| crystal | symmetry | system | method | atomic volume [Å^3/atom] | experiment |
|---|---|---|---|---|---|
| orthorhombic PbSnGeSi | Pmm2, #25 | +1.5% biaxial strain parallel to (001) | PBEsol | 29.5 | - |
| cubic PbLi3 | Fm-3m, #225 | - | PBEsol | 18.0 | volume 18.69 Å³/atom (diffraction) |
| tetragonal ZnMg2O3 | I4/mmm, #139 | - | LDA | 9.3 | - |
| tetragonal WRuO5 | I4mm, #107 | P = 1.5 GPa | PET-OMat-S (machine-learned potential) | 17.3 | - |
| zinc-blende HfC | F-43m | at 4 GPa | PBEsol | 15.2 | - |
| Sr2TiN2Br2 | I4/mmm | +1.6% uniaxial strain along [001] | PBE | 22.0 | - |
| wurtzite GaN | - | +1.5% biaxial strain parallel to (0001) | r2SCAN+D3(BJ)-ATM | 11.6 | unstrained GaN (P63mc): volume 11.52 Å³/atom (diffraction) |
| Pb2ZnSeTe2 | I4mm | - | r2SCAN | 29.7 | - |
| trigonal AlInCu2Se4 | P-3m1, #164 | - | LDA | 23.2 | - |
| B3 BeS | - | - | PET-OMat-S (machine-learned potential) | 14.5 | - |
| Mn2FeNi | P4mm | +3% uniaxial strain along [100] | SevenNet-l3i5 (machine-learned potential) | 10.9 | - |
| monoclinic Ni7PdGe7Si | Pm, #6 | +0.8% biaxial strain parallel to (001) | SevenNet-l3i5 (machine-learned potential) | 13.8 | - |
| rocksalt MgO | - | - | PBE+D3(BJ) | 9.3 | volume 9.34 Å³/atom (diffraction) |
| tetragonal HgBr | I4/mmm, #139 | - | r2SCAN+D3(BJ) | 30.4 | volume 30.00 Å³/atom (diffraction) |
| rhombohedral PdCoFe2 | R-3m, #166 | - | PBEsol | 12.1 | - |
| rhombohedral Ga7P3Sb4 | R3m, #160 | +2% strain applied along the [0001] axis | BLYP+D3(BJ) | 25.8 | - |